Compound & Symmetry & System & lab value & Method & Remark & Calculated E$_{g}$ [eV] \\
\hline
TiGeC$_{2}$ & No. 186 & ε$_{biax}$ = -0.8% in the (0001) plane & - & GW (G0W0 from PBE) & doubtful: the step to a band edge, which was taken from another method's bands, may not hold here & 1.61 \\
HfNiGe (hafnium nickel germanide) & No. 216 & ε$_{biax}$ = -2% in the (001) plane & - & hybrid DFT (HSE06) & - & 0.68 \\
HfSnO$_{4}$ (hafnium tin oxide) & No. 115 & - & - & B3LYP & - & 3.48 \\
zirconium(IV) oxide (ZrO$_{2}$) & No. 137 & ε$_{biax}$ = -1.5% in the (001) plane & unstrained ZrO2 (tetragonal, P42/nmc): band gap = 5.8 eV & PW91 & - & 4.16 \\
common salt (NaCl) & No. 194 & - & NaCl (Fm-3m): band gap = 8.75 eV (at an uncertain temperature) & HSE06@PBE & - & 5.64 \\
Li3N & P6/mmm & +2% biaxial strain in the (0001) plane & unstrained Li3N (P6/mmm): band gap = 2.2 eV (300 K) & DFT (r2SCAN) & - & 1.43 \\
In$_{4}$Ga$_{2}$Se$_{5}$S & - & ultrathin sheet, in-plane strain: +0.75%, biaxial & - & PBE+D3 & - & 1.66 \\
tin(IV) oxide (SnO$_{2}$) & No. 154 & constrained to the TiO$_{2}$ lattice & unstrained SnO2 (phase not stated): band gap = 3.5 eV (before swift heavy ion irradiation) & DFT (PBEsol) & - & 1.83 \\
Al3B5As8 & Cm & -1% biaxial strain in the (010) plane & - & vdW-DF & - & 0.00 \\
Eu2TeSe & R-3m & - & - & DFT (PBEsol) & - & 0.00 \\
VCuBr$_{2}$F & No. 10 & - & - & DFT (PBEsol) & doubtful: the gap is so narrow that the bands may be crossed or inverted & 0.10 \\
Sn$_{3}$Ge$_{3}$N$_{8}$ & No. 174 & ε$_{biax}$ = +2% in the (0001) plane & - & HSE06@PBE & - & 1.41 \\
SnSi$_{3}$O$_{8}$ & No. 65 & - & - & DFT (PBE) & - & 3.18 \\
K$_{2}$Ca$_{2}$AsP & No. 99 & - & - & GW (G0W0 from PBE) & - & 2.07 \\
SnPtSe4 & - & sheet & - & optB88-vdW & - & 0.86 \\
K$_{2}$SeO & No. 186 & -1.6% uniaxial strain parallel to [0001] & - & r2SCAN+D4 & - & 1.41 \\